First-principles data

| compound | symmetry | experiment | method | remark | result |
|---|---|---|---|---|---|
| La4O5 | P-3m1 | - | r2SCAN+rVV10 | - | highest magnetic moment on any atom 0.41 μ_B; μ_0M_s 0.00 T; modulus of the electron spin polarization P(EF) 0.00 %; ferromagnetic stabilization energy relative to the lowest competing magnetic order -22 meV per magnetic atom |
| MgAlGeN3 | I-42d | - | r²SCAN | - | density 4.09 g/cm³; atomization energy per atom 4.91 eV/atom |
| La2NiMnO6 | P21/c | - | r2SCAN+U | - | density 6.93 g/cm³; energy above the convex hull of competing phases -49 meV atom⁻¹ |
| LaAu2InO4 | Pbcn | - | r²SCAN | - | magnetic moment 0.0 μB/atom |
| BaAg4O3 | I-4 | - | r²SCAN | - | density 6.47 g/cm³; energy above the convex hull of competing phases 72 meV atom⁻¹; atomization energy per atom 3.56 eV/atom |
| LiMgCr6GaC3 | Ama2 | - | r²SCAN | - | shear modulus 77 GPa; E 182 GPa |
| YMoO3 | R3c | - | r2SCAN+U | - | largest altermagnetic splitting between spin-up and spin-down bands 0.14 eV; average altermagnetic spin splitting 0.030 eV; altermagnetic (AM) stabilisation energy ΔE = min(E_non-AM) − min(EAM) 14.7 meV per magnetic atom |
| CuNiFeKrS4 | P1 | - | r2SCAN+rVV10 | the magnetic order is undecided | highest magnetic moment on any atom 1.76 μ_B; μ_0M_s 0.04 T; modulus of the electron spin polarization P(EF) 59 %; ferromagnetic stabilization energy relative to the lowest competing magnetic order -1 meV per magnetic atom |
| ScTi4Mn2(10-11) slab | R-3m | - | r²SCAN | - | work function Φ 3.2 eV |
| AgFeGeO4 | I-4 | - | r2SCAN+U | - | magnetic moment 0.0 μB/atom |
| ZrWO4 | Cmcm | - | r²SCAN | - | V/N 12 Å^3/atom |
| tin monoxide (SnO) | Pbca | SnO (P4/nmm): volume 17.46 Å³/atom (diffraction) | r2SCAN+rVV10 | - | V/N 19 Å^3/atom |